Crystal, Space group, Case, expt., Method, Remark, Top optical phonon [cm⁻¹]
Ga-I, -, under uniaxial strain of -2% in the [010] direction, unstrained Ga (Cmce): highest zone-centre phonon 246 cm⁻¹ (Raman scattering), DFT (LDA), without LO-TO splitting, 241
B2 ScRu, -, pressurized to 16 GPa, -, DFT-PBE, without LO-TO splitting, 244
AuPt, P4/mmm, -, -, CHGNet 0.3.0 (machine-learned potential), without LO-TO splitting, 119
ordered AlSb₀.₅As₀.₅, P-4m2, -, -, DFT-PBE, without LO-TO splitting, 348
LiZnPO₄, I-4, -, -, PET-OMat-S (machine-learned potential), without LO-TO splitting, 973
Sn3STe2, P-3m1, -, -, DFT-PBE, without LO-TO splitting, 170
zinc blende Si₀.₅Ge₀.₅, -, "-2.25% biaxial strain parallel to (001), zero out-of-plane strain", "Si0.5Ge0.5 (diamond-type random alloy, Fd-3m): highest zone-centre phonon 490 cm⁻¹ (film, 300 K, Raman scattering)", GFN1-xTB (tight binding), without LO-TO splitting, 363
trigonal Te, P3121, "-4.5% uniaxial strain along [1-100], other dimensions held", "unstrained Te (crystalline tellurium, P3121): highest zone-centre phonon 142 cm⁻¹ (Raman scattering)", PBEsol+D4, without LO-TO splitting, 132
CuPt-ordered In₀.₅Ga₀.₅As, -, "+2% biaxial strain parallel to (0001), zero out-of-plane strain", -, DFT-PBEsol, without LO-TO splitting, 233
cubic SrTiO₃, -, (001) in-plane biaxial strain of -1%, "unstrained SrTiO3 (cubic perovskite, Pm-3m): highest zone-centre phonon 546.1 cm⁻¹ (single crystal, 300 K, FTIR reflectivity)", DFT-PBE, without LO-TO splitting, 530
OsPSb, Pmn2₁, -, -, PET-MAD-S 1.6 (machine-learned potential), without LO-TO splitting, 431
V₂MoRu, Fm-3m, pressurized to 3 GPa, -, WC, without LO-TO splitting, 263
ordered Ge₀.₅Si₀.₅O₂, Cmmm, (001) in-plane biaxial strain of +0.75%, -, rigid-ion Morse (force field), without LO-TO splitting, 991
Pb₄Sb₂O, I4/mmm, -, -, SevenNet-l3i5 (machine-learned potential), without LO-TO splitting, 185
PbSb2O6, P-31m, at 6 GPa, -, DFT-PBE, without LO-TO splitting, 647
TaVS₅, I4mm, -, -, PET-MAD-S 1.6 (machine-learned potential), without LO-TO splitting, 467
ordered Si₀.₅Ge₀.₂₅Sn₀.₂₅, R3m, under uniaxial strain of +2.4% in the [1-100] direction, -, DFT-PBEsol, without LO-TO splitting, 378
Pt₃Te₂, -, "atomically thin sheet, ε_biax = +1% in plane", -, DFT-PBE, without LO-TO splitting, 200
ZrSe₂, -, atomically thin sheet, -, DFT-PBEsol, without LO-TO splitting, 257
W3Mo5N8, P-6m2, -, -, MACE-MPA-0 (machine-learned potential), without LO-TO splitting, 617
In3PAs2, I-4m2, -, -, DFT (LDA), without LO-TO splitting, 305
BAl₃As₄, P-4m2, -, -, GFN1-xTB (tight binding), without LO-TO splitting, 544
ScLaLuAlO₆, R3, -, -, SevenNet-l3i5 (machine-learned potential), without LO-TO splitting, 674
Fe₅Ni, C2/m, -, -, PET-OMat-S (machine-learned potential), without LO-TO splitting, 298